- Ga2InScN4 (space group Pm), uniaxial strain ∥ [100]: +3%: GGA-PBE (remark: without LO-TO splitting) ω_max(Γ) 624 cm⁻¹
- AlTlF4 (space group P4/mmm), uniaxial strain ∥ [001]: -1.5%: GGA-PBEsol (remark: without LO-TO splitting) ω_max(Γ) 639 cm⁻¹
- C (space group Fd-3m), +3% biaxial strain in the (110) plane, other dimensions held: GGA-PBE (remark: without LO-TO splitting) ω_max(Γ) 1264 cm⁻¹ [lab value: unstrained C (diamond, Fd-3m): highest zone-centre phonon 1332 cm⁻¹ (single crystal, T2g, Raman)]
- TaSbO5 (space group I4mm): GGA-PBE (remark: without LO-TO splitting) ω_max(Γ) 944 cm⁻¹
- GaAuBr4 (space group Cmmm): DFT-LDA (remark: without LO-TO splitting) ω_max(Γ) 206 cm⁻¹
- antifluorite PbMg2, under biaxial strain of -0.75% in the (001) plane: GGA-PBE (remark: without LO-TO splitting) ω_max(Γ) 198 cm⁻¹
- CaPI (space group Fmmm): PET-OMat-S (machine-learned potential) (remark: without LO-TO splitting) ω_max(Γ) 544 cm⁻¹
- Ta2Nb5N7 (space group C2/m): MACE-MPA-0 (machine-learned potential) (remark: without LO-TO splitting) ω_max(Γ) 561 cm⁻¹
- 3C-SiC (space group F-43m), -1% uniaxial strain along [001]: GGA-PBEsol (remark: without LO-TO splitting) ω_max(Γ) 808 cm⁻¹ [lab value: unstrained SiC (3C (zinc blende), F-43m): highest zone-centre phonon 797.5 cm⁻¹ (292 K, FTIR reflectance)]
- cubic Laves phase PbAu2, under biaxial strain of -0.8% in the (001) plane: PET-OMAD-S (machine-learned potential) (remark: without LO-TO splitting) ω_max(Γ) 178 cm⁻¹
- Cd2SSe (space group P3m1), -1.5% biaxial strain in the (0001) plane: MACE-MPA-0 (machine-learned potential) (remark: without LO-TO splitting) ω_max(Γ) 245 cm⁻¹
- zinc-blende ZnS (space group F-43m), uniaxial strain ∥ [110]: -0.5%: GGA-PBE (remark: without LO-TO splitting) ω_max(Γ) 263 cm⁻¹ [lab value: unstrained ZnS (F-43m): highest zone-centre phonon 277 cm⁻¹ (Raman scattering at room temperature)]
- TiS (space group P63/mmc), uniaxial strain ∥ [11-20]: -1.5%: SevenNet-0 (machine-learned potential) (remark: without LO-TO splitting) ω_max(Γ) 396 cm⁻¹
- Al2ScLaO6 (space group R32): MACE-MPA-0 (machine-learned potential) (remark: without LO-TO splitting) ω_max(Γ) 737 cm⁻¹
- ordered In0.5Al0.5Sb (space group P-4m2), under biaxial strain of -0.75% in the (001) plane: MACE-MPA-0 (machine-learned potential) (remark: without LO-TO splitting) ω_max(Γ) 284 cm⁻¹
- Ga6N5P (space group Cm): MACE-MPA-0 (machine-learned potential) (remark: without LO-TO splitting) ω_max(Γ) 552 cm⁻¹